1. YInS$_3$ (Cm): HSE06+D3 calculated energy gap 2.0 eV
2. HfCuGe$_2$ (100) surface (P4/nmm), 3.8 Å thick layer: HSE06 calculated energy gap 0.0 eV; vs experiment: bulk HfCuGe2 (P4/nmm): band gap = 0 eV (a metal, no gap)
3. La$_5$Se$_4$S (I4/mmm): r²SCAN calculated energy gap 0.0 eV
4. Y$_5$PtZn$_4$ (110) surface (P4/mmm), 5.0 Å thick layer: HSE06 calculated energy gap 0.0 eV
5. Bi2Sb2STe5 (P2/m): HSE12s calculated energy gap 0.5 eV
6. SrPtZn (11$\bar{2}$0) surface (P$\bar{6}$m2), 10.8 Å thick layer: HSE12s+SOC calculated energy gap 0.0 eV
7. IrCoAl$_2$ (110) surface (P4/mmm), 10.3 Å thick layer: r²SCAN calculated energy gap 0.0 eV
8. Cs$_2$GeBr$_6$ (Fm$\bar{3}$m): HISS+SOC calculated energy gap 2.5 eV
9. CoPt$_2$Ni$_2$Si$_4$, film, in (11$\bar{2}$0) orientation,, ~8 Å thick, outermost Co replaced by Ru: HSE06 calculated energy gap 0.0 eV
10. Hf2Zr2NbN5 (Imm2), (010) surface, 9.0 Å film: HSE06 calculated energy gap 0.0 eV
11. NbZnGa (P4/nmm): HSE06 calculated energy gap 0.0 eV
12. Sc5PdNi4 (P4/mmm), (110) surface, 8.9 Å film: BEEF-vdW calculated energy gap 0.0 eV
13. Cd$_5$STe$_4$ (Cm): PBEsol calculated energy gap 0.3 eV
14. Cu$_2$CdSiTe$_4$ (Pmn2$_1$): HSE12s calculated energy gap 1.5 eV
15. zinc cyanamide (R$\bar{3}$m): LDA calculated energy gap 1.9 eV; vs experiment: ZnCN2 (I-42d): band gap = 4.32 eV (indirect gap)
16. Cu4 F4 O1 S1 Se2 Sr4 (I4mm): SCAN+rVV10 calculated energy gap 1.0 eV